LaCN2Cl (space group No. 11) by HSE06 → calculated bandgap energy 4.67 eV
Zn2Ba2P3 (space group No. 12) by HSE06 → calculated bandgap energy 0.60 eV
Hf2GeN (space group No. 194) by HSE06 → calculated bandgap energy 0.00 eV
hexagonal GaErO3 by HSE06 (remark: 4f levels left out) → calculated bandgap energy 4.73 eV
GaAlSb2 (space group P-4m2) by HSE06 → calculated bandgap energy 1.07 eV
AuCs4Cl (space group No. 10) by HSE06 → calculated bandgap energy 0.00 eV
HfLi2F6 (space group No. 162) by HSE06 → calculated bandgap energy 9.90 eV
TbTeI (space group No. 59) by HSE06 (remark: 4f levels left out) → calculated bandgap energy 1.92 eV
BiLiSiO4 (space group No. 62) by r2SCAN → calculated bandgap energy 3.92 eV
Ga24AgB7N32 (space group No. 1) by HSE06 → calculated bandgap energy 0.64 eV
La2O2Se (space group No. 164) by HSE06 → calculated bandgap energy 3.34 eV
Al7InN8 (space group No. 8) by r2SCAN+rVV10 → calculated bandgap energy 3.77 eV
Cr3B2 (space group No. 127) by r2SCAN → calculated bandgap energy 0.00 eV; vs experimental value: Cr3B2 (phase not stated): band gap 0 eV (metallic, no gap)
chalcopyrite AlAgSe2 (space group No. 122) by an optimally tuned hybrid with spin-orbit coupling → calculated bandgap energy 2.91 eV; vs experimental value: band gap 2.55 eV
Ag7InP8O28 (space group No. 5) by HSE06 → calculated bandgap energy 0.28 eV
Mo16Mg7PbO32 (space group No. 121) by r2SCAN+U → calculated bandgap energy 2.98 eV
AuCsTe2Se (space group No. 15) by G0W0 with spin-orbit coupling → calculated bandgap energy 1.41 eV
orthorhombic MnFeP (space group Pnma) by r2SCAN → calculated bandgap energy 0.00 eV
ZnAl2GeN4 (space group Pmn21) by G0W0 with spin-orbit coupling → calculated bandgap energy 4.87 eV
Ti4Y3ErSi2O18 (space group No. 4) by HSE06 (remark: 4f levels left out) → calculated bandgap energy 5.08 eV
V7In24AsO56 (space group No. 42) by HSE06 → calculated bandgap energy 2.81 eV
KAsO3 (space group No. 19) by r2SCAN → calculated bandgap energy 4.18 eV
beta-MgSO4 by HSE06 → calculated bandgap energy 7.84 eV
Cd4SiS6 (space group No. 9) by HSE06 → calculated bandgap energy 2.58 eV; vs experimental value: band gap 2.75 eV (monoclinic)
Ca2BaI6 (space group No. 162) by r2SCAN → calculated bandgap energy 4.32 eV
W8MgBa7O32 (space group No. 1) by B3LYP → calculated bandgap energy 6.34 eV
Ti2Ca2BaO7 (space group No. 139) by HSE06 → calculated bandgap energy 3.25 eV
mullite-type Al4Bi2O9 by HSE06 → calculated bandgap energy 4.10 eV
Zr2O (space group Pbcn) by r2SCAN → calculated bandgap energy 0.00 eV
RbLuSe2 (space group R-3m) by HSE06 → calculated bandgap energy 2.77 eV
Ti2Sc2Mg2O9 (space group No. 165) by r2SCAN+U+rVV10 → calculated bandgap energy 4.34 eV
WPb2O5 (space group No. 12) by DD-r2SCANH with spin-orbit coupling → calculated bandgap energy 4.58 eV; vs experimental value: band gap 3.9 eV (powder, UV/Vis reflectance absorption edge)